Simulation summary

MoMnFeZn in F-43m (-1.5% isotropic strain within the (001) plane) was studied in MS2 (remark: doubtful), where its net spin moment equals 1.23 μ_B/atom.
Sr2IrO4 in I4/mmm was studied in DFT-LDA, where its net spin moment equals 0.00 μ_B/atom. Measurements on Sr2IrO4 (K2NiF4 type) find a saturation moment per atom of 0.02 μB (in a saturating field, weak ferromagnetism of canted antiferromagnet, isothermal magnetisation).
LiMnIrO6 in P-31m was studied in DFT (PBEsol), where its net spin moment equals 0.22 μ_B/atom.
Within DFT-LDA, TiMnPtZn in I-4m2 is found to have a net spin moment of 0.00 μ_B/atom.
Within DFT-LDA, CsMnSb in P4/nmm is found to have a net spin moment of 0.00 μ_B/atom.
La4Ni3PtO10 in P-1 (-1% isotropic strain within the (001) plane) was studied in r2SCAN meta-GGA, where its net spin moment equals 0.22 μ_B/atom.
Pd2Fe3Ni2 in R3m was studied in DFT (PBEsol), where its net spin moment equals 1.45 μ_B/atom.
Ru3Co2 in I4/mmm (-2.4% uniaxial deformation along [001]) was studied in HSEsol (remark: doubtful), where its net spin moment equals 1.16 μ_B/atom.
Ta2MnPd9 in I4/mmm (-1.2% uniaxial deformation along [100]) was studied in HSE06 hybrid DFT (remark: not the ground state), where its net spin moment equals 0.43 μ_B/atom.
Within WC, NbMnGaC in P-6m2 is found to have a net spin moment of 0.21 μ_B/atom.
Within HSE12, PuZn2 in Fd-3m is found to have a net spin moment of 1.87 μ_B/atom.
Sr2La2NiW2O12 in R-3m was studied in r2SCAN meta-GGA, where its net spin moment equals 0.11 μ_B/atom. Experimentally, Sr2La2NiW2O12 (R-3) has a saturation moment per atom of 0.1016 μB (powder, 2 K, SQUID saturation magnetization).
Within DFT (PBEsol), Ca2FeO3Cl in P4/nmm (-2% isotropic strain within the (001) plane) is found to have a net spin moment of 0.53 μ_B/atom.
Within PBEsol+SOC, VTe in Cmcm is found to have a net spin moment of 0.00 μ_B/atom.
Mn2Ag5Ga in Pbam was studied in HSE06 hybrid DFT (remark: not the ground state), where its net spin moment equals 1.13 μ_B/atom.
Ca2MnI6 in P-31m (2 GPa) was studied in HSE06 hybrid DFT, where its net spin moment equals 0.56 μ_B/atom.
Within BEEF-vdW, Mn4HgGaC2 in P-6m2 is found to have a net spin moment of 1.08 μ_B/atom.
ScPt2Co in P4/mmm was studied in PBEsol+SOC, where its net spin moment equals 0.39 μ_B/atom.
Within DFT-LDA, VWO4 in Pmn21 is found to have a net spin moment of 0.23 μ_B/atom.
Within TASK, K2MnBr4 in I4/mmm (on the lattice of Rb2MnBr4) is found to have a net spin moment of 0.71 μ_B/atom.
Within DFT-LDA, FeI3 in C2/m is found to have a net spin moment of 1.07 μ_B/atom.
Within vdW-DF-cx, BaMn2Pb2 in I4/mmm is found to have a net spin moment of 0.00 μ_B/atom.
CeSeF in P63/mmc (at the lattice parameters of CeSF) was studied in DFT-LDA, where its net spin moment equals 0.31 μ_B/atom.
Within DFT (PBEsol), CsVAs2S7 in C2 is found to have a net spin moment of 0.15 μ_B/atom.
Within PBEsol+U, CuMg3O4 in R-3m (on the lattice of CdMg3O4) is found to have a net spin moment of 0.12 μ_B/atom.
UBiTe in P4/nmm (+1% isotropic strain within the (001) plane) was studied in HISS, where its net spin moment equals 0.97 μ_B/atom. In the lab, unstrained UBiTe (P4/nmm) shows a saturation moment per atom of 0.7333 μB (single crystal, along c, 2 K, VSM magnetisation against field).
Within r2SCAN meta-GGA, Cr3Pt12Al in P4/mmm is found to have a net spin moment of 0.57 μ_B/atom.
Nb2Co in P-3m1 (at the lattice parameters of Nb2Ru) was studied in r2SCAN meta-GGA, where its net spin moment equals 0.47 μ_B/atom.
Within HSE06 hybrid DFT, Au2MnSiS3Te in Cm is found to have a net spin moment of 0.62 μ_B/atom.
Fe4B3 in C2/c (+4.5% [001]/[010] shear strain) was studied in DFT (PBEsol), where its net spin moment equals 0.88 μ_B/atom.
Within HSE06 hybrid DFT, BiCrF6 in R-3 is found to have a net spin moment of 0.38 μ_B/atom.
TiVS2Se2 in P-6m2 was studied in rVV10, where its net spin moment equals 0.14 μ_B/atom.